Computed values

optB86b-vdW predicts that rhombohedral Cu2 Mg1 Te2 [R-3m, rhombohedral] has an atomic volume of 22.1 Å³ per atom.
DFT (r2SCAN) predicts that hexagonal Cd5 Ga5 N8 Zr16 [P-6m2, hexagonal] has an atomic volume of 16.9 Å³ per atom.
r²SCAN+rVV10 predicts that hexagonal Cl3 K1 V1 [P63/mmc, hexagonal] has an atomic volume of 24.0 Å³ per atom.
r²SCAN+rVV10 predicts that rhombohedral Bi1 Se3 Y1 [R3m, rhombohedral] has an atomic volume of 28.6 Å³ per atom.
hybrid DFT (HSE06) gives Al2Cr2V2O9 [P-3c1] an atomic volume of 9.4 Å³ per atom.
DFT (r2SCAN) gives Mn2Rh3Bi [P-3m1] an atomic volume of 15.7 Å³ per atom.
DFT (r2SCAN) gives cubic Al2 Li1 N1 Zr3 [Fd-3m, cubic] an atomic volume of 16.5 Å³ per atom.
DFT (r2SCAN) predicts that orthorhombic B5 Si1 Ta4 [Cmcm, orthorhombic] has an atomic volume of 10.7 Å³ per atom.
DFT (r2SCAN) gives rhombohedral Ni2 Pt1 Se4 [R-3m, rhombohedral] an atomic volume of 19.0 Å³ per atom.
DFT (r2SCAN) gives N-YAM (Y4Si2O7N2) an atomic volume of 13.4 Å³ per atom.
DFT (r2SCAN) gives MnAuS2 [R-3m] an atomic volume of 20.1 Å³ per atom.
As measured, SrTa2O6 (Pnma) has a volume of 13.12 Å³/atom (diffraction). hybrid DFT (HSE06) predicts that trigonal SrTa2O6 (strontium metatantalate) [P-31m, trigonal] has an atomic volume of 14.5 Å³ per atom.
hybrid DFT (HSE06) gives orthorhombic Al1 Ga3 N4 [Pmn21, orthorhombic] an atomic volume of 12.7 Å³ per atom.
r²SCAN+rVV10 gives tetragonal Ba2 Cu1 Hf1 O3 P1 [P4/nmm, tetragonal] an atomic volume of 16.9 Å³ per atom.
DFT (r2SCAN) predicts that Cu6Au3Be2Zn4 [Immm] has an atomic volume of 12.8 Å³ per atom.
In experiments on Ca(BF4)2 (Pbca), the volume is 12.56 Å³/atom (diffraction). PBE0 gives Ca(BF4)2 [I-4m2] an atomic volume of 12.6 Å³ per atom.
DFT (r2SCAN) gives rhombohedral Ir9 Th1 Y2 [R-3m, rhombohedral] an atomic volume of 17.8 Å³ per atom.
r²SCAN+rVV10 gives monoclinic Cs1 F1 O6 W2 [C2, monoclinic] an atomic volume of 15.8 Å³ per atom.
DFT (PBEsol) gives YbNiBi2 [P4/nmm] an atomic volume of 23.2 Å³ per atom.
r²SCAN+U gives rhombohedral Ni15 O56 Th1 Y16 [R-3m, rhombohedral] an atomic volume of 11.0 Å³ per atom.
When CuScS2 (P3m1) is measured, the volume is 18.40 Å³/atom (diffraction). r²SCAN+rVV10 gives CuScS2 [P3m1] an atomic volume of 17.9 Å³ per atom.
When V5Si3 (I4/mcm) is measured, the volume is 13.21 Å³/atom (diffraction). DFT (r2SCAN) predicts that D8m pentavanadium trisilicide has an atomic volume of 12.8 Å³ per atom.
DFT (r2SCAN) gives monoclinic Be1 In2 O6 Si1 [P21/c, monoclinic] an atomic volume of 10.8 Å³ per atom.
DFT (r2SCAN) predicts that Cu2NiAl [P4/mmm] has an atomic volume of 11.6 Å³ per atom.
r²SCAN+D4 predicts that trigonal Ir4 Li3 Te12 Zr2 [P-3m1, trigonal] has an atomic volume of 24.3 Å³ per atom.
DFT (r2SCAN) gives orthorhombic Ge4 Sc1 [Cmcm, orthorhombic] (nonmagnetic calculation) an atomic volume of 18.6 Å³ per atom.
r²SCAN+U gives orthorhombic Cu3 Nb7 Pb4 [Immm, orthorhombic] an atomic volume of 20.6 Å³ per atom.
DFT (r2SCAN) gives tetragonal Ag1 Cu2 Ti3 [P4/nmm, tetragonal] an atomic volume of 15.3 Å³ per atom.
r²SCAN+rVV10 gives tetragonal K1 Si1 Te2 [I-42m, tetragonal] an atomic volume of 41.4 Å³ per atom.
r²SCAN+rVV10 gives trigonal Br9 Hg3 Ir1 [P-3, trigonal] an atomic volume of 29.2 Å³ per atom.
r²SCAN+rVV10 predicts that ZnAl6As4Se4 [F-43m] has an atomic volume of 23.4 Å³ per atom.
r²SCAN+rVV10 predicts that hexagonal B3 Pb1 Sc2 [P-6m2, hexagonal] (nonmagnetic calculation) has an atomic volume of 13.8 Å³ per atom.